DFT results

crystal; space group; case; lab value; functional; result
Ag3ZrTe4; P-43m; neutral Te vacancy; -; r2SCAN+rVV10; change of the net moment by a vacancy 0.00 μB
Rb3Ge4; Immm; -; -; r²SCAN; energy of formation -0.18 eV/atom
Zr5Ge3; P6_3/mcm; -; -; r²SCAN; "shear modulus 80 GPa; Young's modulus 198 GPa"
La4YSi2B8(103) surface; P4/mbm; -; -; r²SCAN; surface energy 1.50 J/m2
α-dizinc pyrophosphate; C2/c; -; -; the study of doping limits (r2SCAN, against HSE06's band edges); n-type doping limit below the conduction-band bottom 1.24 eV
Hf24SnSi15; Imm2; (010) surface; -; r²SCAN; surface energy 2.42 J/m2
Ca3CuNi4(SO4)8; P-1; -; -; r2SCAN+U; volume 11.9 Å³/atom
Mg16Sn15GeAs16P16; C2; -; -; HSEsol; energy of formation -0.37 eV/atom
dirubidium pentafluoroaluminate; P4/mmm; -; -; HSE; theoretical least direct gap 8.37 eV
TiZn3Ga3; Cmmm; -; -; r²SCAN; energy of formation -0.15 eV/atom
Cs2GeO2; P-1; -; -; G0W0@r2SCAN (with r2SCAN's spin-orbit coupling added); "theoretical least direct gap by G0W0 with spin-orbit coupling 3.55 eV; theoretical excess of the least direct gap over the band gap by G0W0 with spin-orbit coupling 0.00 eV"
IrPt; R-3m; -; -; r²SCAN; net moment 0.00 μB/atom
Ag8BiGa7Te8S8; P1; -; -; HSEsol; net moment 0.00 μB/atom
Y3Pt2Ga9; Immm; -; -; r2SCAN+rVV10; bulk modulus 103 GPa
Ca4ZnO5(130) surface; I4; -; -; r²SCAN; ionization energy 4.19 eV
SrZnOS; P63mc; -; -; r²SCAN; volume 19.2 Å³/atom
MgSiAsP; I2_12_12_1; -; -; an optimally tuned hybrid (PBE-based); "tuned share of exact exchange at short range 29.0 %; spread of the Wannier function that it's tuned on 3.11 Å²"
Ba2Ni2Rh(0001) surface; R-3m; no spin; -; r²SCAN; work function 2.70 eV
tetragonal BaNi2As2; I4/mmm; -; -; r²SCAN; energy of formation -0.75 eV/atom
NH4NO3-II; -; -; -; r2SCAN+rVV10; net moment 0.00 μB/atom
Zr2InC MAX phase(0001) surface; -; -; -; r²SCAN; surface energy 1.74 J/m2
Mn2Ga2Se5; P-3m1; -; -; r2SCAN+rVV10; "largest atomic moment 4.32 μB; magnetisation 0.00 T; lead of parallel spins over the best other order -46 meV per magnetic atom"
barium zinc oxide; P3_121; -; -; r2SCAN, of the electrons alone, at long wavelengths; "birefringence 0.011; refractive index 1.968"
NiAuIn2; Fm-3m; -; -; r2SCAN+rVV10; net moment 0.00 μB/atom
Ti8C4O3; R-3m; -; -; r²SCAN; energy of formation -1.75 eV/atom
potassium orthotungstate; C2/m; -; formation enthalpy -1582 kJ/mol (298.15 K, assessed thermochemical value); r2SCAN+rVV10; energy of formation -2.39 eV/atom
HfSeS; P3m1; -; -; HSE06+D3; theoretical band gap 1.27 eV
triclinic DCPA; P1; -; volume 11.05 Å³/atom (diffraction); r²SCAN; volume 11.1 Å³/atom
PbPt2O6; P-31m; -; -; r²SCAN; energy of the cheapest swap of two unlike atoms 1.93 eV
anglesite (PbSO4); Pnma; -; -; r²SCAN; net moment 0.00 μB/atom
BaCa2Sn2O7; Cmc21; -; -; r²SCAN; electronic permittivity by r2SCAN 3.92
BaHo2O4; Pnma; -; -; r²SCAN; volume 15.3 Å³/atom